Simulation summary

Compound, Space group, Case, Functional, Remark, Result, experiment
WMoS4, -, "free-standing 2D crystal, -1.5% in-plane biaxial strain", PET-MAD-S 1.6 (machine-learned potential), -, "energy relative to the unstrained cell 7.737 meV/atom; mean in-plane stress, positive in tension -2.842 N/m", -
CoNi3Ge2Si2, "Pm, #6", -, AM05, -, energy of formation -0.45 eV per atom, -
InAl2As3, "P3m1, #156", +0.8% uniaxial deformation along [0001], GFN1-xTB (tight binding), -, volume 23.2 Å³ per atom, -
PbRuO4, "Cmmm, #65", -, DFT-PBE, -, energy of formation -0.85 eV per atom, -
θ-Fe3C, -, -, DFT-PBEsol, -, energy of formation -0.03 eV per atom, formation enthalpy = 21 kJ/mol (298 K)
NiO, -, "free-standing 2D crystal, lattice fixed to that of SnO", MACE-MPA-0 (machine-learned potential), -, highest zone-centre vibration of the computed cell 370.6 cm⁻¹, -
HfTi2Se6, -, "sheet, -1.2% uniaxial strain in its plane, at right angles to a shortest lattice vector", DFT-PBE, -, "energy relative to the unstrained cell 0.963 meV/atom; uniaxial stress, positive in tension -0.734 N/m", -
Cs3TaO8, "I-42m, #121", -, MACE-MPA-0 (machine-learned potential), -, energy of formation -1.62 eV per atom, -
AuAlSe2, "Pmn2_1, #31", -1.2% uniaxial deformation along [100], PBE+D3(BJ), -, "energy relative to the unstrained cell 0.776 meV/atom; uniaxial stress, positive in tension -0.891 GPa", -
NiAg, "R-3m, #166", at 1.5 GPa, DFT-PBEsol, -, lattice constant a 2.685 Å; lattice constant c 12.91 Å; density 10.29 g/cm³; mean distance to the nearest neighbour 2.653 Å; mean distance from the Ag site to its 12 nearest neighbours 2.669 Å, -
Ca3PbF8, "Cmmm, #65", -, HSE06@PBE, -, theoretical band gap 6.45 eV, -
Be3ZnO4, Amm2, +2.4% shear strain between [001] and [010], DFT-HSE06, -, theoretical smallest direct gap 5.529 eV, -
NaHF2, "R-3m, #166", -, DFT-PBEsol, -, volume 11.9 Å³ per atom, volume = 11.98 Å³/atom (diffraction)
HfZrCN, "Pmm2, #25", -, DFT-PBE, -, lattice constant a 3.244 Å; lattice constant b 5.447 Å; lattice constant c 5.605 Å; density 9.917 g/cm³; mean distance to the nearest neighbour 2.304 Å, -
Fe3NiO4, "Pmmm, #47", +1% (001) biaxial strain, DFT-PBEsol, doubtful, net moment 1.75 μB per atom, -
Ca2SbF, "R-3m, #166", -, DFT-PBE, -, density 3.631 g/cm³; mean distance to the nearest neighbour 2.939 Å; lattice constant a 4.503 Å; lattice constant c 17.26 Å; mean distance from the Sb site to its 6 nearest neighbours 3.044 Å, -
Ag2AlSn, P-6m2, -, SCAN, -, mean Fermi velocity 11.60 10⁵ m/s, -
Ba2ZrSnO6, P4/mmm, "+1% uniaxial strain along [100], other dimensions held", DFT-r2SCAN, -, mean electron mass 0.32 electron masses, -
InBAlN3, "P2_1, #4", -3.6% uniaxial deformation along [010], MACE-MPA-0 (machine-learned potential), -, "energy relative to the unstrained cell 9.043 meV/atom; uniaxial stress, positive in tension -8.043 GPa", -
Mg4TiN4, P-43m, -, GW (G₀W₀@PBE), -, theoretical band gap 3.21 eV, -
alpha-Ta, -, -, r2SCAN+rVV10, -, bulk modulus 206 GPa, bulk modulus = 190 GPa (298 K)
CaMgFeH6, "F-43m, #216", -0.75% (110) biaxial strain, GW (G₀W₀@PBE), -, theoretical smallest direct gap 2.644 eV, -
ZrNb2N3, "P4/mmm, #123", -, revPBE, -, theoretical band gap 0.00 eV, -
GeSe, Cmcm, on the lattice of SnSe, rev-vdW-DF2, doubtful, theoretical band gap 0.93 eV, unstrained GeSe (Pnma): band gap = 1.2 eV (optical)